How well do first-principles methods describe UOCl2 (Pbam)?

Volume: calculated: r2SCAN+U 23.08 Å³/atom | lab: 22.60 Å³/atom (diffraction)
Formation energy: calculated: r2SCAN+U -2.74 eV/atom | lab: -1066.9 kJ/mol, or -2.7644 eV/atom (formation enthalpy, 298 K); -260 kcal/mol, or -2.819 eV/atom (formation enthalpy, 298 K)